1. HfSnO4 (I-4m2), -0.8% biaxial strain in the (110) plane: DFT-r2SCAN lattice parameter a 3.963 angstrom, c-axis lattice parameter 10.50 angstrom, density ρ 7.276 g/cm³, avg. NN distance r_NN 2.047 angstrom, min. Hf–1NN distance 2.050 angstrom, first-shell Hf bond distance (max.) 2.125 angstrom
2. MnRe3Ga4Si4 (I4mm), +3% uniaxial strain along [110]: DFT-r2SCAN lattice parameter a 4.520 angstrom, c-axis lattice parameter 15.88 angstrom, density ρ 10.29 g/cm³, avg. NN distance r_NN 2.531 angstrom, min. Ga–1NN distance 2.566 angstrom, first-shell Ga bond distance (max.) 3.255 angstrom
3. BiVO4 (Pbcn): DFT-r2SCAN lattice parameter a 5.023 angstrom, lattice parameter b 11.98 angstrom, c-axis lattice parameter 5.307 angstrom, density ρ 6.739 g/cm³, avg. NN distance r_NN 1.820 angstrom; vs observed: a = 5.06, b = 12.02, c = 5.332 Å (diffraction, on the paper's own axes), density = 6.57 g/cm³ (pucherite)
4. In2Au4SbBi (Fmmm): DFT-PBEsol lattice parameter a 8.037 angstrom, lattice parameter b 8.059 angstrom, c-axis lattice parameter 11.41 angstrom, density ρ 12.11 g/cm³, avg. NN distance r_NN 2.825 angstrom